Calculated properties

DFT-r2SCAN predicts that SrMg2N2 (space group P63/mmc) has an electronic permittivity by r2SCAN of 5.38.

r2SCAN+rVV10 predicts that AlLi2 (space group Cmcm) has a volume of 16 Å³/atom.

DFT-r2SCAN gives Ra2LaTaO6 (space group C2/m) (temperature: 300) a lattice thermal conductivity in its best direction at 300 K by the Boltzmann equation in r2SCAN of 1.15 W/(m K), a lattice thermal conductivity in its worst direction at 300 K by the Boltzmann equation in r2SCAN of 1.10 W/(m K), a ratio of the best direction's lattice thermal conductivity to the worst's at 300 K by the Boltzmann equation in r2SCAN of 1.04, a mean lattice thermal conductivity with one isotope of each element at 300 K by the Boltzmann equation in r2SCAN of 1.13 W/(m K), a mean width of the phonons, as a share of their frequency, at 300 K by the Boltzmann equation in r2SCAN of 7.6 % and a share of the lattice thermal conductivity that is tunnelling between modes at 300 K by the Boltzmann equation in r2SCAN of 34 %.

phonons alone in r2SCAN, at 300 K predicts that WV (space group P4/nmm) has a mean free path of electrons at 300 K in r2SCAN of 7.6 nm.

DFT-r2SCAN predicts that RuV14As (space group Pm-3m) has a net moment of 0.0 μB/atom.

r2SCAN+rVV10 predicts that TiNa2Se3 (space group C2/m) has a density of 4.15 g/cm³, an energy above competing phases of -23 meV/atom and a cohesive energy of 3.90 eV/atom.

DFT-r2SCAN predicts that Ir5ScP (space group P4/mmm) has an energy of formation of -0.6 eV/atom.

DFT-HSE06 gives Al2MgSe4 (space group R-3m) a calculated least direct gap of 2.09 eV.

r2SCAN+rVV10 gives PdHgCs2Br6 (space group I4/mmm) a bulk modulus of 20 GPa.

DFT-r2SCAN gives Rb4Ta3SbO12 (space group C2) a largest coupling of a longitudinal thickness vibration of 0.8 %, a largest longitudinal piezoelectric strain coefficient of 3.0 pC/N, a largest longitudinal piezoelectric stress coefficient of 0.39 C/m², a largest transverse coefficient e31,f of a clamped film of 0.19 C/m², a largest longitudinal piezoelectric voltage coefficient of 28.0 mV m/N and a largest harvesting figure e31,f²/ε of 0.4 GPa.

DFT-HSE06 gives CaMg2As2 (space group P-3m1) a calculated band gap of 1.9 eV.

r2SCAN+rVV10 predicts that Cs2SbAs2 (space group C2/m) has a field gradient Vzz at As of -29.63 10²¹ V/m², an asymmetry η of the gradient at As of 0.45, a quadrupole resonance frequency of ⁷⁵As of 115.15 MHz and a quadrupole coupling of ⁷⁵As of 222.83 MHz.

DFT-HSE06 predicts that Cu3K3P2 (space group R-3m) has an energy of formation of -0.4 eV/atom.

DFT-HSE06 predicts that ZnNaRbTe2 (space group C2/m) has a calculated least direct gap of 2.84 eV.

r2SCAN, from the Fermi surface gives ReScC2 (space group P63/mmc) a mean plasma frequency of 1.96 eV.

DFT-r2SCAN gives Ta3C2 (space group R-3m) a density of 14.81 g/cm³, an energy above competing phases of 3 meV/atom, a cohesive energy of 8.53 eV/atom and a states at Fermi level of 0.24 per eV per atom.

DFT-HSE06 gives Lu2TeS2 (space group R-3m) a calculated band gap of 2.5 eV.

HSE06+D3 predicts that MoTe2 (space group R3m) (remark: without LO-TO splitting) has a top optical phonon of 309 cm-1. In the lab, MoTe2 (P63/mmc) shows a highest zone-centre phonon of 290 cm⁻¹ (micro-Raman).

PBEsol, harmonic gives RhNb (space group P4/mmm) a lowest optical phonon at Γ (negative if imaginary) by PBEsol of 157 cm⁻¹, a highest phonon at Γ without the LO shift by PBEsol of 221 cm⁻¹, a lowest phonon among the waves that double the cell (negative if imaginary) by PBEsol of 91 cm⁻¹, a most imaginary phonon (negative, or 0 if there is none) by PBEsol of 0 cm⁻¹, a top of the phonon spectrum by PBEsol of 259 cm⁻¹ and a mean phonon frequency by PBEsol of 154 cm⁻¹.

r2SCAN+rVV10 predicts that NbSe3 (niobium triselenide) (space group Immm) has a width of the hyperbolic range of photon energy of 0.55 eV, a chroma C* of 8, a lightness L* of 64, a redness a* of 8, a yellowness b* of -2 and a least plasma energy over polarisations of 1.79 eV.

r2SCAN+rVV10 predicts that GaBaSiH (space group P3m1) has a density of 4.79 g/cm³, an energy above competing phases of -16 meV/atom and a cohesive energy of 3.65 eV/atom.

DFT-r2SCAN gives Ga4GeSiTe2 (space group P-42c) a calculated band gap of 0.8 eV.

r2SCAN, of the electrons alone, at long wavelengths gives Ti15Nd14O39S12 (space group C2) a refractive index of 2.445 and a birefringence of 0.038.

optB88-vdW gives IrTeI (space group P21/m) a calculated band gap of 0.6 eV.

DFT-r2SCAN predicts that Mg2CdP2 (space group P-3m1) has a calculated least direct gap of 1.76 eV.

DFT-r2SCAN predicts that Cs2K4WO6 (space group P-3m1) has a density of 4.24 g/cm³, an energy above competing phases of 127 meV/atom and a cohesive energy of 4.06 eV/atom.

DFT-HSE06 gives Sn6SiO8 (space group F-43m) a calculated least direct gap of 2.45 eV.

DFT-r2SCAN gives Th5Si4Te3 (space group R3m) a root-mean-square Fermi velocity of 6.18 10⁵ m/s and a ratio of the middle to the lowest plasma frequency of 5.2.

DFT-r2SCAN predicts that infinite-layer PdLaO2 has an energy of formation of -2.2 eV/atom.

rev-vdW-DF2 gives ScGeS3 (space group R-3) an energy of formation of -1.1 eV/atom.

r2SCAN+rVV10 gives In3AsSe3 (space group Cm) a volume of 28 Å³/atom.

DFT-HSE06 gives MgSeO4 (magnesium selenate) (space group Cmcm) a calculated band gap of 5.4 eV.